Relaxed structures from a DFT study of N on O's site in PbZrO3 (Pbam)

They can include metastable forms and reference structures, such as a clean host or a free molecule. Learned potentials proposed many of the starting structures, and made any amorphous part.

A periodic cell (NO47Pb16Zr16, charge +3, atomic moments summing to 1.5 μB), relaxed in r2SCAN with forces of up to 0.28 eV/Å left:
80
Lattice="-5.9157 0 8.2202 5.9157 0 8.2202 0 11.8259 0" pbc="T T T"
O 0.077 8.874 1.839
O 0.215 2.833 1.894
Zr 1.47 4.434 2.091
Zr -1.345 7.356 2.09
O -0.08 5.771 2.214
Zr 1.295 10.461 2.38
O -0.036 0.014 2.588
Pb -1.684 4.338 3.945
O -1.325 1.896 4.148
O 1.718 4.289 4.145
O -1.575 7.571 4.142
Pb 1.723 7.172 4.196
O 1.686 9.815 4.174
Pb 1.136 1.554 4.322
Pb -1.483 10.198 4.506
O -0.009 11.789 5.794
O -2.964 11.753 5.936
O 2.872 6.058 6.009
O 2.868 0.079 6.098
O -3.047 6.042 6.102
O -2.987 8.867 6.065
Zr -1.578 1.401 6.163
Zr 4.405 1.388 6.216
Zr 1.45 4.418 6.235
O 0.005 5.872 6.178
Zr -1.393 7.32 6.228
Zr 1.562 10.329 6.192
O 0.223 2.773 6.339
O 3.236 3.153 6.267
O -0.138 9.006 6.285
O -2.787 3.053 6.455
O 2.961 8.882 6.611
Pb -4.209 7.137 8.135
O -1.222 1.283 8.233
Pb -4.713 1.741 8.232
Pb -1.705 4.18 8.211
Pb 4.282 4.386 8.23
O -4.176 4.665 8.244
O 4.268 7.072 8.24
Pb 1.907 7.271 8.243
Pb -1.181 10.136 8.211
Pb 4.426 10.058 8.193
O 1.194 10.651 8.236
N -4.827 10.91 8.245
O 4.734 1.222 8.27
Pb 1.18 1.456 8.263
O 1.839 4.638 8.251
O -1.784 7.542 8.302
O -3.897 10.058 8.417
O 2.959 8.868 9.993
O 0.223 2.769 10.134
O -2.718 3.126 10.11
O 3.263 3.171 10.193
O -0.29 9.049 10.162
Zr -1.576 1.385 10.293
Zr 4.37 1.435 10.31
Zr 1.474 4.379 10.286
Zr -1.314 7.231 10.323
Zr 1.547 10.336 10.254
O 2.851 0.089 10.441
O 0.008 5.824 10.359
O -3.148 6.245 10.392
O 2.908 6.013 10.527
O -2.915 11.657 10.477
O -0.006 0.012 10.639
Pb -1.286 10.336 12.168
Pb 1.156 1.417 12.253
O -1.363 1.827 12.345
O 1.72 4.211 12.349
O -1.71 7.733 12.309
O 1.305 9.96 12.261
Pb 1.893 7.262 12.382
Pb -1.732 4.16 12.485
O -0.019 11.805 13.99
Zr 1.443 10.266 14.199
O -0.005 5.871 14.285
Zr 1.459 4.403 14.357
Zr -1.39 7.348 14.351
O 0.166 2.843 14.624
O -0.072 8.93 14.737

A periodic cell (NO47Pb16Zr16, atomic moments summing to 0.7 μB), relaxed in r2SCAN with forces of up to 0.23 eV/Å left:
80
Lattice="-5.9157 0 8.2202 5.9157 0 8.2202 0 11.8259 0" pbc="T T T"
O 0.231 2.767 1.765
O -0.138 8.978 1.763
Zr 1.433 4.441 2.044
Zr -1.41 7.38 2.05
O -0.03 5.869 2.177
O -0.027 11.816 2.49
Pb 1.163 1.461 4.113
O -1.319 1.875 4.112
O 1.616 4.075 4.1
Pb -1.8 4.47 4.102
Pb 1.811 7.386 4.136
O -1.614 7.732 4.104
O 1.299 9.962 4.15
Pb -1.163 10.381 4.153
O -2.959 5.906 5.796
O 2.959 5.91 5.791
O -0.008 11.821 5.793
O -2.953 0.006 5.925
O 2.944 0.009 5.993
O 0.005 5.914 6.026
Zr 4.369 1.464 6.143
Zr -4.37 10.364 6.104
Zr -1.536 1.476 6.162
Zr 1.428 4.444 6.156
Zr -1.423 7.374 6.163
Zr 1.539 10.353 6.179
O 0.193 2.817 6.416
O -2.767 3.091 6.421
O 3.158 3.1 6.385
O -3.138 8.745 6.385
O 2.761 8.709 6.373
O -0.19 9.001 6.419
O -1.198 1.132 8.22
O 4.709 1.134 8.22
Pb -4.779 1.462 8.217
Pb 1.204 1.539 8.218
Pb -1.745 4.372 8.218
Pb 4.173 4.38 8.218
O -4.125 4.805 8.219
O 1.787 4.769 8.219
O 4.124 7.042 8.22
O -1.778 7.069 8.22
Pb -4.16 7.433 8.223
Pb 1.747 7.422 8.221
Pb -1.219 10.27 8.22
Pb 4.73 10.327 8.221
O 1.175 10.691 8.219
N -4.752 10.817 8.219
O 0.194 2.815 10.022
O -2.764 3.096 10.02
O -0.188 9 10.019
O 3.16 3.102 10.054
O -3.136 8.748 10.055
O 2.764 8.711 10.066
Zr -1.536 1.476 10.277
Zr 4.369 1.464 10.296
Zr 1.428 4.443 10.281
Zr -1.423 7.374 10.277
Zr -4.37 10.366 10.336
Zr 1.539 10.353 10.259
O 2.942 0.011 10.446
O 0.003 5.912 10.413
O -2.956 0.01 10.514
O -2.963 5.911 10.641
O 2.956 5.912 10.648
O -0.008 11.823 10.646
Pb 1.165 1.46 12.324
O -1.319 1.877 12.328
O 1.615 4.075 12.337
Pb -1.799 4.47 12.331
Pb 1.812 7.384 12.304
O -1.614 7.734 12.335
O 1.297 9.963 12.289
Pb -1.163 10.379 12.291
O -0.025 11.818 13.949
O -0.028 5.871 14.26
Zr 1.432 4.442 14.393
Zr -1.41 7.381 14.389
O 0.228 2.77 14.676
O -0.142 8.982 14.671

A periodic cell (NO47Pb16Zr16, charge +2, atomic moments summing to 0.8 μB), relaxed in r2SCAN with forces of up to 0.24 eV/Å left:
80
Lattice="-5.9157 0 8.2202 5.9157 0 8.2202 0 11.8259 0" pbc="T T T"
O 0.03 8.864 1.817
O 0.238 2.806 1.878
Zr 1.466 4.422 2.085
Zr -1.363 7.341 2.092
O -0.091 5.749 2.181
Zr 1.315 10.479 2.234
O -0.046 0.017 2.625
Pb -1.709 4.355 3.951
O -1.33 1.91 4.147
O 1.713 4.281 4.136
O -1.532 7.537 4.138
O 1.644 9.843 4.12
Pb 1.722 7.225 4.189
Pb 1.147 1.501 4.28
Pb -1.479 10.211 4.476
O -0.004 11.794 5.79
O 2.861 6.053 5.99
O -2.999 8.819 5.982
O -2.938 11.769 5.956
O 2.88 0.071 6.082
O -3.045 6.035 6.096
Zr -1.549 1.425 6.165
Zr 4.406 1.395 6.211
Zr 1.449 4.417 6.228
O 0.002 5.87 6.198
Zr -1.396 7.323 6.227
Zr -4.436 10.3 6.163
Zr 1.561 10.319 6.152
O 3.242 3.16 6.27
O -0.151 9.013 6.29
O 0.225 2.778 6.354
O -2.775 3.062 6.46
O 2.933 8.855 6.572
O -1.209 1.268 8.235
Pb -4.706 1.656 8.236
Pb -1.695 4.202 8.209
Pb 4.28 4.388 8.24
O -4.163 4.689 8.246
O 1.843 4.65 8.249
Pb -4.202 7.144 8.169
O 4.24 7.068 8.233
Pb 1.893 7.284 8.238
Pb 4.46 10.066 8.211
Pb -1.169 10.152 8.231
O 1.209 10.64 8.241
O 4.733 1.191 8.267
Pb 1.192 1.432 8.274
O -1.791 7.544 8.305
N -4.919 10.928 8.252
O -3.906 10.012 8.372
O 2.936 8.842 10.044
O 0.24 2.767 10.116
O -2.698 3.152 10.105
O 3.273 3.17 10.184
O -0.259 9.024 10.17
Zr -1.562 1.402 10.3
Zr 4.379 1.425 10.315
Zr 1.479 4.384 10.293
O -0.02 5.797 10.34
Zr -1.311 7.23 10.328
Zr 1.538 10.32 10.295
O 2.857 0.084 10.444
O -3.166 6.269 10.387
O 2.904 5.996 10.535
O -2.943 11.737 10.464
O -0.015 0.007 10.637
Pb 1.178 1.377 12.279
O -1.362 1.855 12.345
O -1.709 7.714 12.308
O 1.305 10.024 12.322
Pb -1.205 10.339 12.254
O 1.713 4.175 12.356
Pb 1.897 7.377 12.44
Pb -1.739 4.176 12.482
O -0.034 11.819 13.938
O -0.022 5.852 14.288
Zr 1.457 4.401 14.365
Zr -1.401 7.34 14.352
O 0.18 2.825 14.64
O -0.102 8.931 14.698

A periodic cell (NO47Pb16Zr16, charge +5), relaxed in r2SCAN with forces of up to 0.54 eV/Å left:
80
Lattice="-5.9157 0 8.2202 5.9157 0 8.2202 0 11.8259 0" pbc="T T T"
O 0.135 2.846 1.722
O -0.072 8.968 1.651
Zr 1.437 4.443 2.108
Zr -1.377 7.34 2.124
Zr -1.466 1.45 2.166
O 0.042 5.909 2.192
Zr 1.465 10.327 2.224
O 0.018 11.811 2.434
O -1.425 1.802 4.13
O 1.676 4.074 4.117
Pb -1.759 4.426 4.133
O -1.576 7.757 4.111
O 1.419 9.967 4.128
Pb 1.185 1.471 4.229
Pb 1.781 7.349 4.23
Pb -1.212 10.306 4.294
O -2.895 5.837 5.804
O 3.023 5.924 5.798
O 0.012 11.819 5.769
Zr 4.305 1.664 6.005
O 0.106 5.992 6.011
O 2.942 0.106 6.064
Zr -1.555 1.41 6.195
Zr 1.419 4.436 6.162
Zr -1.401 7.36 6.165
Zr 1.578 10.392 6.203
O -2.988 11.719 6.214
O 0.174 2.816 6.324
O -0.195 9.051 6.301
O 2.823 8.759 6.386
O -2.835 2.992 6.495
O 3.105 3.114 6.505
O -3.087 8.732 6.493
O 4.817 0.909 8.13
O -1.143 1.144 8.211
Pb 1.272 1.51 8.194
Pb -1.736 4.427 8.183
O -4.156 4.649 8.214
O 1.751 4.827 8.222
O -1.681 7.025 8.221
O 4.18 7.23 8.221
Pb 1.722 7.334 8.17
Pb -1.268 10.275 8.194
O 1.212 10.643 8.212
Pb -4.283 1.92 8.284
Pb 4.243 4.407 8.3
Pb -4.204 7.394 8.301
Pb 4.295 9.762 8.305
O -2.822 2.986 9.95
O 3.169 3.048 9.95
O -3.114 8.781 9.965
O 0.26 2.75 10.149
O 2.83 8.772 10.054
Zr -1.514 1.407 10.232
Zr 1.458 4.427 10.237
Zr -1.419 7.369 10.243
O -0.224 9.067 10.156
Zr 1.54 10.386 10.237
O -2.911 11.706 10.311
O 2.9 0.096 10.361
O 0.077 5.947 10.516
O -2.895 5.869 10.613
O 3.011 5.891 10.63
O 0.011 11.805 10.601
Pb -1.32 10.252 11.992
Pb 1.287 1.568 12.052
Pb 1.748 7.234 12.223
O -1.309 1.745 12.297
O 1.713 4.016 12.317
Pb -1.722 4.589 12.293
O -1.602 7.78 12.327
O 1.349 10.045 12.328
O 0.05 5.921 14.113
Zr 1.584 10.166 14.229
Zr -1.362 7.37 14.344
Zr 1.424 4.433 14.356
O 0.121 2.821 14.702
O -0.042 11.783 14.737
O -0.054 8.991 14.826
N -0.2 -0.001 16.018

A periodic cell (NO47Pb16Zr16, charge +4, atomic moments summing to 0.8 μB), relaxed in r2SCAN with forces of up to 0.31 eV/Å left:
80
Lattice="-5.9157 0 8.2202 5.9157 0 8.2202 0 11.8259 0" pbc="T T T"
O -0.091 8.982 1.624
O 0.149 2.857 1.749
Zr -1.464 1.437 2.129
Zr 1.437 4.45 2.109
Zr -1.382 7.359 2.104
O 0.047 5.928 2.188
Zr 1.449 10.329 2.207
O 0.008 11.803 2.453
O -1.41 1.797 4.115
O 1.675 4.078 4.123
Pb -1.756 4.418 4.137
O -1.569 7.759 4.107
O 1.408 9.963 4.113
Pb 1.192 1.478 4.235
Pb 1.786 7.344 4.225
Pb -1.238 10.328 4.3
O -2.907 5.873 5.781
O 3.029 5.9 5.788
O 0.007 11.817 5.768
O 2.912 0.088 6.049
O 0.092 5.973 6.016
Zr 4.335 1.591 6.066
Zr -1.552 1.426 6.182
Zr 1.433 4.434 6.169
Zr -1.405 7.359 6.164
Zr 1.561 10.375 6.189
O -2.948 11.707 6.179
O 0.196 2.801 6.32
O -0.216 9.059 6.306
O -2.798 3.037 6.436
O 2.793 8.729 6.358
O 3.119 3.075 6.511
O -3.101 8.746 6.501
O 4.854 0.878 8.168
O -1.162 1.175 8.214
Pb 1.261 1.496 8.198
Pb -1.729 4.413 8.198
O -4.125 4.656 8.22
O 1.759 4.822 8.222
O -1.694 7.015 8.221
O 4.145 7.191 8.219
Pb 1.734 7.349 8.191
Pb -1.278 10.286 8.196
O 1.207 10.631 8.21
Pb -4.327 1.922 8.263
Pb 4.248 4.396 8.272
Pb -4.208 7.407 8.279
Pb 4.296 9.86 8.261
O 3.168 3.041 9.942
O -2.773 3.044 10.025
O -3.12 8.789 9.953
O 2.786 8.735 10.102
Zr -1.526 1.419 10.248
O 0.261 2.748 10.161
Zr 1.466 4.425 10.241
Zr -1.42 7.365 10.247
O -0.236 9.068 10.154
Zr 1.537 10.372 10.236
O -2.936 11.727 10.3
O 2.885 0.09 10.398
O 0.069 5.937 10.494
O -2.901 5.89 10.648
O 3.009 5.888 10.643
O 0.001 11.804 10.575
Pb -1.319 10.259 11.998
Pb 1.28 1.548 12.053
Pb 1.769 7.253 12.217
O -1.293 1.682 12.337
O 1.708 4.022 12.315
Pb -1.738 4.539 12.287
O -1.6 7.787 12.33
O 1.311 10.072 12.336
O 0.05 5.93 14.142
Zr 1.56 10.198 14.233
Zr 1.427 4.442 14.349
Zr -1.368 7.37 14.352
O 0.122 2.864 14.714
O 0.022 11.792 14.675
O -0.068 8.982 14.834
N -0.057 11.797 16.034

A periodic cell (NO47Pb16Zr16, charge -1), relaxed in r2SCAN with forces of up to 0.17 eV/Å left:
80
Lattice="-5.9157 0 8.2202 5.9157 0 8.2202 0 11.8259 0" pbc="T T T"
O 0.154 2.869 1.809
O -0.139 8.94 1.798
Zr 1.424 4.452 2.058
Zr -1.422 7.373 2.06
O -0.007 5.904 2.191
N -0.004 11.82 2.393
Pb 1.133 1.369 4.01
Pb -1.132 10.454 4.021
O -1.38 1.874 4.125
O 1.622 4.11 4.108
Pb -1.813 4.433 4.08
Pb 1.814 7.39 4.1
O -1.623 7.714 4.109
O 1.385 9.947 4.127
O -2.959 5.905 5.796
O 2.967 5.91 5.796
O 0.002 11.824 5.758
O -2.961 0.011 6.008
O 0.005 5.916 6.037
O 2.97 11.804 6.013
Zr -1.532 1.479 6.166
Zr 4.367 1.472 6.15
Zr 1.416 4.44 6.156
Zr -1.414 7.383 6.158
Zr 1.534 10.346 6.165
Zr -4.367 10.353 6.152
O -2.777 3.09 6.42
O 3.132 3.092 6.392
O -3.136 8.726 6.393
O 2.768 8.722 6.415
O 0.152 2.852 6.457
O -0.158 8.979 6.454
O -1.165 1.104 8.223
O 4.685 1.185 8.205
Pb 1.215 1.547 8.207
Pb -1.755 4.386 8.213
Pb 4.164 4.358 8.225
O -4.138 4.784 8.222
O 1.776 4.782 8.217
O -1.774 7.042 8.218
O 4.137 7.036 8.223
Pb 1.754 7.434 8.217
Pb -4.168 7.47 8.234
Pb -1.215 10.278 8.215
O -4.683 10.639 8.206
O 1.167 10.715 8.221
Pb -4.755 1.52 8.279
Pb 4.757 10.314 8.291
O 0.19 2.815 10.021
O -2.796 3.06 10.026
O -3.139 8.679 10.045
O 2.803 8.768 10.024
O -0.182 9.001 10.021
O 3.148 3.152 10.052
Zr -1.517 1.471 10.274
Zr 4.373 1.451 10.287
Zr 1.422 4.446 10.271
Zr -1.422 7.377 10.273
Zr -4.373 10.371 10.292
Zr 1.518 10.352 10.274
O 2.896 0.035 10.442
O -0.003 5.907 10.424
O -2.901 11.794 10.441
O -2.939 5.895 10.65
O 2.932 5.934 10.65
O 0 11.823 10.678
O -1.318 1.845 12.325
O 1.625 4.08 12.332
O -1.627 7.743 12.334
O 1.32 9.978 12.325
Pb 1.162 1.465 12.351
Pb -1.813 4.467 12.351
Pb 1.815 7.356 12.356
Pb -1.161 10.357 12.355
O 0.002 0 14.015
O 0.002 5.913 14.231
Zr 1.421 4.436 14.394
Zr -1.419 7.388 14.396
O 0.176 2.824 14.623
O -0.18 9.004 14.62

A periodic cell (NO47Pb16Zr16, charge +1), relaxed in r2SCAN with forces of up to 0.21 eV/Å left:
80
Lattice="-5.9157 0 8.2202 5.9157 0 8.2202 0 11.8259 0" pbc="T T T"
O 0.249 2.647 1.944
O -0.315 9.146 1.898
Zr 1.39 4.412 2.045
Zr -1.459 7.385 2.053
O -0.013 5.928 2.201
O -1.226 1.459 4.041
O 1.159 10.336 4.047
O 1.615 4.034 4.123
Pb 1.777 7.249 4.137
O -1.682 7.777 4.108
Pb 1.327 1.528 4.166
Pb -1.889 4.539 4.165
Pb -1.291 10.211 4.271
O -2.968 5.909 5.774
O 2.966 5.856 5.817
O -0.014 5.917 5.918
Zr -1.556 1.45 6.098
Zr 1.523 10.381 6.125
O -2.947 11.767 6.104
O 3.002 11.763 6.094
Zr 4.377 1.47 6.229
Zr 1.387 4.431 6.169
Zr -1.453 7.353 6.18
O -0.243 9.021 6.232
Zr -4.431 10.349 6.196
O -0.028 11.818 6.202
O -2.832 3.067 6.274
O 2.723 8.716 6.334
O -3.165 8.733 6.397
O 0.054 2.894 6.485
O 3.013 2.994 6.51
Pb 4.087 4.503 8.106
Pb -4.213 7.309 8.113
Pb -1.181 10.393 8.117
O -1.371 1.24 8.239
Pb -4.551 1.424 8.225
Pb 1.084 1.533 8.193
Pb -1.743 4.296 8.197
O -4.189 4.723 8.216
O 1.736 4.829 8.218
O -1.794 7.045 8.214
O 4.084 7.105 8.225
Pb 1.695 7.559 8.223
Pb 4.551 10.335 8.15
O 1.246 10.438 8.225
O 4.808 1.06 8.287
O -4.827 10.72 8.264
O 0.073 2.896 10.03
O 3.048 3.065 10.021
O -2.721 3.239 10.102
O -3.256 8.615 10.056
O 2.688 8.668 10.111
Zr 4.291 1.594 10.24
O -0.253 9.044 10.173
Zr -4.413 10.19 10.239
Zr -1.624 1.456 10.288
Zr 1.357 4.477 10.265
Zr -1.462 7.409 10.262
Zr 1.559 10.413 10.28
O 3.16 11.697 10.32
N -3.661 0.548 10.35
O -0.051 5.933 10.431
O -2.581 11.337 10.393
O 0.108 0.102 10.561
O -3.028 5.91 10.715
O 2.968 5.898 10.666
Pb -1.8 4.431 12.196
O -1.451 1.743 12.347
O 1.568 4.127 12.306
Pb 1.756 7.424 12.262
O -1.66 7.731 12.332
O 1.39 10.045 12.347
Pb -1.118 10.291 12.316
Pb 1.057 1.48 12.375
O 0.028 0.049 14.043
Zr 1.362 4.421 14.364
O 0.019 5.978 14.355
Zr -1.451 7.393 14.362
O 0.021 2.92 14.48
O -0.215 9.018 14.598

A periodic cell (NO47Pb16Zr16, charge +1, atomic moments summing to 1.4 μB), relaxed in r2SCAN:
80
Lattice="-5.9157 0 8.2202 5.9157 0 8.2202 0 11.8259 0" pbc="T T T"
O -0.082 8.923 1.755
O 0.253 2.729 1.871
Zr 1.412 4.468 2.042
Zr -1.434 7.409 2.068
O -0.105 5.822 2.219
N -0.105 11.73 2.416
Pb -1.786 4.496 4.018
Pb 1.145 1.62 4.063
O -1.317 1.848 4.085
O 1.61 4.024 4.11
O -1.635 7.791 4.116
O 1.375 9.978 4.104
Pb 1.782 7.363 4.233
Pb -1.154 10.287 4.333
O 0.068 0.04 5.802
O -2.911 5.88 5.786
O 3.007 5.858 5.787
O 0.084 5.993 5.969
O -2.815 11.689 5.992
O 3.08 11.735 6.047
Zr -1.527 1.474 6.143
Zr 4.398 1.49 6.173
Zr 1.431 4.444 6.175
Zr -1.425 7.345 6.188
Zr -4.363 10.377 6.189
Zr 1.574 10.398 6.163
O -0.28 9.094 6.305
O 0.135 2.86 6.389
O -2.845 3.011 6.434
O 3.071 3.025 6.443
O -3.208 8.665 6.383
O 2.712 8.674 6.375
O -1.19 1.148 8.213
Pb -4.691 1.54 8.201
Pb 1.191 1.517 8.194
Pb -1.749 4.359 8.219
Pb 4.171 4.445 8.154
O -4.141 4.757 8.223
O 1.754 4.788 8.218
O -1.753 7.015 8.213
O 4.137 7.044 8.217
Pb -4.18 7.407 8.208
Pb -1.188 10.309 8.249
Pb 4.709 10.278 8.222
O -4.723 10.698 8.24
O 1.181 10.666 8.21
O 4.744 1.139 8.257
Pb 1.751 7.473 8.264
O -3.036 8.733 9.967
O 2.867 8.827 9.977
O -0.089 8.918 10.007
O 0.241 2.756 10.081
O -2.727 3.132 10.071
O 3.187 3.234 10.058
Zr 4.275 1.552 10.249
Zr -1.56 1.437 10.272
Zr 1.4 4.471 10.272
Zr -1.412 7.381 10.294
Zr -4.301 10.253 10.284
Zr 1.534 10.352 10.293
O -3.062 0.062 10.387
O 2.829 0.139 10.392
O -0.116 5.803 10.436
O -0.065 11.77 10.631
O -3.014 5.922 10.664
O 2.886 5.99 10.654
Pb 1.145 1.476 12.226
Pb -1.777 4.439 12.225
O -1.347 1.804 12.335
O 1.613 4.08 12.325
O -1.618 7.74 12.334
O 1.352 10.002 12.342
Pb 1.776 7.398 12.431
Pb -1.147 10.368 12.45
O 0.064 0.035 14.039
O 0.082 5.984 14.265
Zr 1.431 4.423 14.361
Zr -1.416 7.365 14.379
O -0.236 9.054 14.6
O 0.117 2.883 14.661

A periodic cell (NO47Pb16Zr16, charge +3), relaxed in r2SCAN with forces of up to 0.24 eV/Å left:
80
Lattice="-5.9157 0 8.2202 5.9157 0 8.2202 0 11.8259 0" pbc="T T T"
O 0.253 2.658 1.91
O -0.341 9.106 1.868
Zr 1.413 4.435 2.045
Zr 1.416 10.091 2.004
O -0.009 5.924 2.19
O -1.215 1.525 4.048
O 1.178 10.283 4.027
O 1.607 3.996 4.119
Pb 1.744 7.274 4.131
O -1.687 7.77 4.114
Pb 1.119 1.697 4.241
Pb -1.849 4.516 4.191
Pb -1.317 10.221 4.305
O -2.993 5.902 5.798
O 2.904 5.909 5.758
O -0.053 5.875 5.915
O -2.992 11.795 6.032
Zr 1.524 10.383 6.093
O -0.026 11.812 6.105
O 2.962 11.824 6.14
Zr -1.585 1.432 6.156
Zr 4.369 1.48 6.184
Zr 1.418 4.469 6.2
Zr -1.464 7.348 6.173
Zr -4.43 10.333 6.237
O 0.197 2.767 6.277
O -2.793 3.081 6.294
O -0.242 9.022 6.281
O -3.15 8.743 6.396
O 2.74 8.746 6.357
O 3.109 3.069 6.453
Pb 1.15 1.445 8.133
Pb -4.207 7.295 8.11
Pb -1.149 10.303 8.147
Pb 4.505 10.349 8.115
O -1.315 1.225 8.235
Pb -4.714 1.533 8.176
Pb -1.741 4.368 8.193
Pb 4.134 4.495 8.162
O -4.144 4.731 8.22
O 1.744 4.82 8.218
O -1.808 7.021 8.217
O 4.061 7.066 8.222
Pb 1.684 7.542 8.22
O 1.221 10.516 8.216
O 4.817 1.055 8.289
O -4.826 10.735 8.279
O 0.109 2.884 10.003
O 3.041 3.055 10.024
O -3.248 8.62 10.026
O -2.676 3.274 10.097
O 2.665 8.653 10.112
O -0.261 9.046 10.123
Zr 4.271 1.584 10.245
Zr -1.467 1.599 10.286
Zr 1.378 4.479 10.281
Zr -1.46 7.393 10.273
Zr 4.432 7.353 10.275
Zr 1.55 10.403 10.278
O 3.148 11.696 10.338
N -3.669 0.514 10.381
O -0.06 5.916 10.425
O -2.682 11.48 10.387
O 0.109 0.102 10.583
O -3.036 5.929 10.735
O 2.96 5.877 10.678
Pb -1.785 4.48 12.242
O 1.533 4.091 12.325
Pb 1.746 7.449 12.254
O -1.644 7.753 12.331
Pb 1.151 1.399 12.405
O -1.375 1.787 12.353
O 1.342 10.028 12.351
Pb -1.068 10.248 12.359
O 0.003 0.01 14.042
Zr 1.376 4.439 14.353
O -0.072 5.881 14.363
Zr -1.47 7.387 14.37
O -0.224 9.013 14.572
O 0.176 2.785 14.676

A periodic cell (NO47Pb16Zr16, charge +3, atomic moments summing to 1.5 μB), relaxed in r2SCAN with forces of up to 0.18 eV/Å left:
80
Lattice="-5.9157 0 8.2202 5.9157 0 8.2202 0 11.8259 0" pbc="T T T"
O 0.206 2.69 1.908
O -0.39 9.092 1.893
Zr 1.367 9.995 1.995
Zr 1.394 4.401 2.052
O 0.01 5.927 2.179
O 1.159 10.298 4.014
O -1.219 1.527 4.061
O 1.588 4.08 4.133
Pb 1.769 7.226 4.137
O -1.688 7.783 4.114
Pb -1.834 4.504 4.211
Pb 1.146 1.711 4.298
Pb -1.36 10.201 4.258
O -2.952 5.881 5.83
O 2.965 5.866 5.769
O -0.004 5.948 5.942
O -2.947 11.749 6.029
O 0.076 0.095 6.145
Zr 1.503 10.36 6.072
Zr -1.586 1.425 6.168
Zr 4.37 1.476 6.154
Zr 1.393 4.486 6.217
Zr -1.458 7.375 6.171
Zr -4.428 10.326 6.249
O 3.004 11.76 6.194
O -2.832 3.053 6.307
O 2.716 8.714 6.32
O -0.272 9.079 6.267
O 0.116 2.863 6.354
O -3.179 8.711 6.39
O 3.024 3.005 6.474
Pb 1.215 1.412 7.991
Pb -4.697 1.551 8.126
Pb 4.149 4.472 8.119
Pb -4.214 7.24 8.082
Pb 4.473 10.412 8.089
O -1.325 1.193 8.241
Pb -1.786 4.346 8.167
O -4.163 4.721 8.215
O 1.784 4.879 8.223
O -1.795 7.038 8.215
O 4.056 7.066 8.222
Pb 1.673 7.537 8.216
Pb -1.161 10.341 8.178
O 1.229 10.487 8.217
O 4.797 1.06 8.28
O -4.812 10.703 8.295
O 0.16 2.928 9.975
O 3.071 3.078 10.009
O -2.769 3.107 10.087
O -3.233 8.6 10.061
O 2.647 8.627 10.131
Zr 4.28 1.596 10.244
O -0.273 9.061 10.152
Zr -1.322 1.651 10.26
Zr 1.426 4.505 10.277
Zr 4.426 7.322 10.268
Zr -1.434 7.37 10.268
Zr 1.561 10.39 10.273
O 3.154 11.685 10.339
N -3.888 0.43 10.392
O 0.017 5.963 10.429
O -2.76 11.634 10.425
O 0.095 0.075 10.601
O -2.977 5.865 10.692
O 2.997 5.866 10.713
O -1.366 1.776 12.345
O 1.577 4.087 12.317
Pb -1.803 4.468 12.278
Pb 1.735 7.479 12.264
O -1.639 7.715 12.329
Pb -1.082 10.241 12.315
Pb 1.187 1.382 12.443
O 1.353 10.042 12.358
O 0.052 0.054 14.072
Zr 1.364 4.438 14.328
O -0.009 5.949 14.358
Zr -1.459 7.404 14.375
O 0.087 2.864 14.614
O -0.243 9.046 14.562

A periodic cell (NO47Pb16Zr16, atomic moments summing to 0.7 μB), relaxed in r2SCAN:
80
Lattice="-5.9157 0 8.2202 5.9157 0 8.2202 0 11.8259 0" pbc="T T T"
O -0.022 8.831 1.739
O 0.255 2.717 1.864
Zr 1.42 4.44 2.055
Zr -1.42 7.379 2.071
O -0.121 5.778 2.205
N -0.136 11.685 2.378
Pb 1.157 1.397 3.953
Pb -1.784 4.434 3.995
O -1.392 1.854 4.102
O 1.621 4.091 4.106
O -1.623 7.787 4.11
O 1.377 9.957 4.122
Pb 1.802 7.347 4.231
Pb -1.126 10.316 4.279
O 0.061 0.032 5.774
O -2.915 5.891 5.79
O 3.014 5.863 5.799
O 0.097 6.001 6.005
O -2.836 11.714 6.005
O 3.047 11.75 6.006
Zr -1.522 1.479 6.143
Zr 4.383 1.48 6.152
Zr 1.42 4.42 6.152
Zr -1.419 7.35 6.18
Zr -4.368 10.361 6.192
Zr 1.577 10.367 6.178
O -0.268 9.092 6.314
O 3.085 3.044 6.407
O -3.181 8.685 6.394
O 2.711 8.657 6.374
O 0.098 2.889 6.455
O -2.844 3.014 6.457
O -1.182 1.103 8.221
O 4.719 1.19 8.219
Pb 1.2 1.51 8.201
Pb -4.691 1.562 8.169
Pb -1.75 4.358 8.213
Pb 4.175 4.418 8.158
O -4.158 4.747 8.219
O 1.779 4.786 8.217
O -1.729 7.049 8.213
O 4.136 7.022 8.224
Pb -4.169 7.432 8.248
Pb -1.212 10.289 8.232
O -4.68 10.694 8.237
O 1.17 10.673 8.207
Pb 1.765 7.426 8.263
Pb 4.751 10.371 8.422
O 0.237 2.763 10.047
O -2.737 3.109 10.038
O -3.036 8.751 9.981
O 2.901 8.85 9.983
O -0.091 8.926 10.022
O 3.213 3.231 10.077
O 2.792 0.151 10.348
Zr -1.541 1.444 10.272
Zr 4.313 1.497 10.262
Zr 1.411 4.458 10.268
Zr -1.412 7.375 10.292
Zr -4.328 10.286 10.298
Zr 1.524 10.342 10.289
O -3.056 0.072 10.445
O -0.077 5.828 10.43
O -3.002 5.926 10.622
O 2.878 5.997 10.655
O -0.066 11.769 10.652
Pb 1.157 1.46 12.261
O -1.325 1.83 12.322
O 1.631 4.076 12.322
Pb -1.801 4.455 12.288
O -1.625 7.726 12.34
O 1.367 10.008 12.336
Pb 1.79 7.382 12.421
Pb -1.141 10.354 12.447
O 0.06 0.041 14.024
O 0.063 5.966 14.243
Zr 1.433 4.436 14.365
Zr -1.4 7.393 14.403
O 0.133 2.873 14.627
O -0.201 9.039 14.581
